| crystal | space group | system | theory | remark | result | experimental value |
|---|---|---|---|---|---|---|
| Re1 Se2 Te2 W1 | P-6m2, #187 | - | DFT (PBE) | - | density of states within about 0.2 eV of the Fermi level 0.465 states/eV per atom; largest spin moment on one atom 0.003 μB | - |
| Na2Al2SiAs | P4mm | - | DFT (PBE) | doubtful | density of states within about 0.2 eV of the Fermi level 0.289 states/eV per atom | - |
| niobium phosphide | Fm-3m, #225 | - | r2SCAN meta-GGA | doubtful | density of states within about 0.2 eV of the Fermi level 0.676 states/eV per atom; mean Fermi velocity 7.441 10⁵ m/s | - |
| hcp Tm | P63/mmc | -2% uniaxial strain along [11-20] | DFT (PBE) | - | density of states within about 0.2 eV of the Fermi level 11.05 states/eV per atom; mean Fermi velocity 0.342 10⁵ m/s; spin polarisation near the Fermi level -91.41 %; largest spin moment on one atom 1.211 μB | unstrained Tm (hexagonal, P63/mmc): ordered moment = 7 μB (for Tm, neutron diffraction) |
| L12-ordered Fe3Pt | - | at 12 GPa | DFT (PBEsol) | - | density of states within about 0.2 eV of the Fermi level 1.103 states/eV per atom; spin polarisation near the Fermi level -30.74 %; largest spin moment on one atom 2.582 μB | Fe3Pt (Pm-3m) at ambient pressure: ordered moment = 2.7 μB (for Fe) |
| LaFeSi | P4/nmm | at 10 GPa | DFT (PBE) | - | density of states within about 0.2 eV of the Fermi level 0.817 states/eV per atom | - |
| Al1 In1 Se3 | P6_3/mmc, #194 | - | DFT (PBE) | doubtful | density of states within about 0.2 eV of the Fermi level 0.017 states/eV per atom | - |
| Ge1 Ni4 Si3 | R3, #146 | (11-20)-plane biaxial strain: -1.5% | r2SCAN meta-GGA | - | density of states within about 0.2 eV of the Fermi level 0.310 states/eV per atom; energy relative to the unstrained cell 4.322 meV/atom; mean in-plane stress, positive in tension -3.912 GPa | - |
| Mo1 Se3 Ta1 Te1 | P3m1, #156 | - | rVV10 | - | density of states within about 0.2 eV of the Fermi level 0.493 states/eV per atom | - |
| In1 S3 Zr2 | P-3m1, #164 | at 0.5 GPa | r2SCAN meta-GGA | - | density of states within about 0.2 eV of the Fermi level 0.449 states/eV per atom | - |
| Ag1 Na1 Se1 | Pmmm, #47 | at 15 GPa | WC | - | density of states within about 0.2 eV of the Fermi level 0.267 states/eV per atom | - |
| Cr1 Mo1 N4 W2 | P-3m1, #164 | +0.75% axial strain in the [11-20] direction | DFT (PBEsol) | doubtful | density of states within about 0.2 eV of the Fermi level 0.459 states/eV per atom; energy relative to the unstrained cell 0.874 meV/atom; uniaxial stress, positive in tension 4.297 GPa | - |
| Mn5 Pd3 Pt2 | P2/m, #10 | - | DFT (PBE) | - | density of states within about 0.2 eV of the Fermi level 0.412 states/eV per atom; spin polarisation near the Fermi level -35.97 %; largest spin moment on one atom 3.936 μB | - |
| La1 O2 S1 Ti1 | P4/mmm, #123 | - | DFT (PBE) | - | density of states within about 0.2 eV of the Fermi level 0.397 states/eV per atom | - |
| LaHfCoAu | Amm2 | - | AM05 | - | density of states within about 0.2 eV of the Fermi level 0.808 states/eV per atom; mean Fermi velocity 3.403 10⁵ m/s | - |
| TaC | P-62m | on the lattice of TaN | PW91 | - | density of states within about 0.2 eV of the Fermi level 0.663 states/eV per atom | - |